{"formula": "Cu₂Au", "sg": "#12", "xc": "DFT (PBEsol)", "density of states N(E) averaged over approximately E_F ± 0.4 eV [states/eV per atom]": 0.298}
{"formula": "TiNb₃Ta₂C₆", "sg": "#156", "xc": "optB88-vdW", "density of states N(E) averaged over approximately E_F ± 0.4 eV [states/eV per atom]": 0.342}
{"formula": "TiHfGe", "sg": "#46", "xc": "DFT-LDA", "density of states N(E) averaged over approximately E_F ± 0.4 eV [states/eV per atom]": 0.575, "enthalpy of mixing ΔH_mix from the I4/mcm end members Hf₂Ge and Ti₂Ge [meV atom⁻¹]": 26.69}
{"formula": "In₃RhPd₅Gd₃", "sg": "#44", "xc": "HSE06 hybrid DFT", "density of states N(E) averaged over approximately E_F ± 0.4 eV [states/eV per atom]": 0.477, "electron spin polarization in an energy window around E_F [%]": 2.12, "maximum local spin moment [μB]": 7.117, "enthalpy of mixing ΔH_mix from the Fm-3m end members GdPd₂In and GdRh₂In [meV atom⁻¹]": 17.29}
{"formula": "SnAu₂Cu₂Sc", "sg": "#44", "xc": "r2SCAN meta-GGA", "density of states N(E) averaged over approximately E_F ± 0.4 eV [states/eV per atom]": 0.498, "highest Γ-point phonon frequency of the simulation cell [cm⁻¹]": 262.0}
{"formula": "AlYScN₃", "sg": "#164", "case": "using the ScInAlN₃ cell parameters", "xc": "LDA (VWN)", "density of states N(E) averaged over approximately E_F ± 0.4 eV [states/eV per atom]": 0.028}
{"formula": "B₃N₂Sb", "sg": "#115", "xc": "HSE06 hybrid DFT", "density of states N(E) averaged over approximately E_F ± 0.4 eV [states/eV per atom]": 0.140}
{"formula": "VNb₂S₃", "sg": "#155", "xc": "DFT-LDA", "density of states N(E) averaged over approximately E_F ± 0.4 eV [states/eV per atom]": 0.662, "enthalpy of mixing ΔH_mix from the P-6m2 end members NbS and VS [meV atom⁻¹]": 27.82}
{"formula": "InGd₃O", "sg": "#115", "xc": "HSE06 hybrid DFT", "density of states N(E) averaged over approximately E_F ± 0.4 eV [states/eV per atom]": 0.453, "maximum local spin moment [μB]": 7.131}
{"formula": "AlZnLa", "sg": "#44", "xc": "rVV10", "density of states N(E) averaged over approximately E_F ± 0.4 eV [states/eV per atom]": 0.632}
{"formula": "Pt₄LaCa", "sg": "#12", "xc": "HISS", "density of states N(E) averaged over approximately E_F ± 0.4 eV [states/eV per atom]": 0.514}
{"formula": "ZrTi₄HfN₆", "sg": "#123", "xc": "r2SCAN+SOC", "density of states N(E) averaged over approximately E_F ± 0.4 eV [states/eV per atom]": 0.377}
{"formula": "IrLa₂", "sg": "#58", "xc": "BEEF-vdW", "density of states N(E) averaged over approximately E_F ± 0.4 eV [states/eV per atom]": 1.031}
{"formula": "Sn₃Ga₃Au₂CuZr₃", "sg": "#2", "xc": "DFT (PBEsol)", "density of states N(E) averaged over approximately E_F ± 0.4 eV [states/eV per atom]": 0.406}
{"formula": "eta-Mn₃N₂", "case": "[001] axis strained uniaxially by -2.4%", "xc": "PBEsol+SOC", "density of states N(E) averaged over approximately E_F ± 0.4 eV [states/eV per atom]": 0.524, "maximum local spin moment [μB]": 3.128, "largest orbital moment magnitude on any atom [μB]": 0.013, "expt.": "unstrained Mn3N2 (I4/mmm): ordered moment = 3.4 μB (for Mn, 11 K, neutron powder diffraction)"}
{"formula": "W₃FeV₄", "sg": "#229", "xc": "SCAN", "density of states N(E) averaged over approximately E_F ± 0.4 eV [states/eV per atom]": 0.562}
{"formula": "In₅B₂Sb₃As₄", "sg": "#160", "xc": "rVV10", "density of states N(E) averaged over approximately E_F ± 0.4 eV [states/eV per atom]": 0.120}
{"formula": "CaNi2P2", "sg": "I4/mmm", "xc": "HSE06 hybrid DFT", "density of states N(E) averaged over approximately E_F ± 0.4 eV [states/eV per atom]": 0.324}
{"formula": "Ni₃Mo₃AlTi₅", "sg": "#35", "xc": "SG4", "density of states N(E) averaged over approximately E_F ± 0.4 eV [states/eV per atom]": 0.889}
{"formula": "CdPd", "sg": "#51", "xc": "rSCAN", "density of states N(E) averaged over approximately E_F ± 0.4 eV [states/eV per atom]": 0.307}
{"formula": "Sn4Ge2Si3C3", "sg": "P1", "xc": "GAM", "density of states N(E) averaged over approximately E_F ± 0.4 eV [states/eV per atom]": 0.102, "enthalpy of mixing ΔH_mix from the R3m end members Ge₂SiC and Sn₂SiC [meV atom⁻¹]": 20.64}
{"formula": "antiperovskite SnSc₃C", "xc": "WC", "density of states N(E) averaged over approximately E_F ± 0.4 eV [states/eV per atom]": 0.474}
{"formula": "In₂IrLa", "sg": "#63", "xc": "DFT (PBEsol)", "density of states N(E) averaged over approximately E_F ± 0.4 eV [states/eV per atom]": 0.518}
{"formula": "Y2InSc3O6", "sg": "C2/m", "xc": "HISS", "density of states N(E) averaged over approximately E_F ± 0.4 eV [states/eV per atom]": 0.252, "enthalpy of mixing ΔH_mix from the R-3m end members YScO₂ and InScO₂ [meV atom⁻¹]": 20.08}